Calculated properties

Ba2BiTaO6 (space group R-3), -2.4% uniaxial strain along [11-20]
functional: HSE06@PBE
remark: doubtful: the cells may differ in a second way, such as a distortion that only some of them made, so their differences needn't come from the stated change
calculated band gap: 3.51 eV
experiment: Ba2BiTaO6 (R-3): band gap 3.2 eV (film, 40 nm, optical absorption)

Ga<sub>6</sub>Al<sub>2</sub>Se<sub>5</sub>S<sub>3</sub> (space group P3m1), +3% biaxial strain in the (0001) plane
functional: PET-MAD-S 1.6+D3(BJ) (machine-learned potential)
V/N: 24.3 Å3/atom

SrPbSn<sub>2</sub>O<sub>6</sub> (space group I-42m), +3% biaxial strain in the (100) plane
functional: DFT (PBEsol)
calculated lowest direct bandgap: 1.719 eV

Ag<sub>7</sub>Cu (space group Fmmm)
functional: r2SCAN meta-GGA
B<sub>0</sub>: 108 GPa

Y5Rh2O12 (space group C2/m), at 16 GPa
functional: r2SCAN meta-GGA
net magnetic moment μ: 0.16 μB/atom

Ga<sub>7</sub>AlTe<sub>2</sub>Se<sub>6</sub> (space group P3m1), +1% uniaxial strain along [1-100]
functional: PET-MAD-S 1.6+D3(BJ) (machine-learned potential)
energy difference ΔE with respect to the unstrained lattice: 0.666 meV/atom
uniaxial normal stress (compression negative): 0.825 GPa

HfPt<sub>2</sub>S<sub>2</sub>Se<sub>4</sub> (space group P3m1), at 1 GPa
functional: HSE06+D3
volume change: -3.782 %

MoSn<sub>2</sub>S<sub>5</sub>Se (space group P3m1)
functional: r2SCAN+rVV10
V/N: 21.8 Å3/atom

TiPdPb (space group F-43m)
functional: DFT-LDA
C<sub>44</sub>: 51.03 GPa
Poisson's ratio from the Hill-averaged bulk and shear moduli: 0.350
polycrystalline longitudinal elastic wave velocity v<sub>l</sub>: 4.328 km s⁻¹
transverse sound velocity v<sub>t</sub> of the polycrystalline aggregate: 2.079 km s⁻¹
Debye temperature derived from elastic moduli: 258.4 K

Mn<sub>2</sub>GeSe<sub>4</sub> (space group I-42m), -1.6% uniaxial strain along [001]
functional: r2SCAN meta-GGA
remark: doubtful: it relaxed to a cell whose proportions differ from the given one's by over 8%
m<sub>h</sub>* (harmonic average over directions): 1.814 m_0
largest on-site spin moment: 4.354 Bohr magnetons
orbital moment of the most magnetic element: 0.007 Bohr magnetons
energy difference ΔE with respect to the unstrained lattice: 0.340 meV/atom
uniaxial normal stress (compression negative): -0.260 GPa

Rb<sub>2</sub>Ag<sub>2</sub>HfSe<sub>4</sub> (space group C222)
functional: r2SCAN meta-GGA
calculated band gap: 2.04 eV

Pd<sub>2</sub>TeSeO<sub>6</sub> (space group Cm), +2% uniaxial strain along [010], other dimensions held
functional: rVV10
remark: doubtful
m<sub>h</sub>* (harmonic average over directions): 2.466 m_0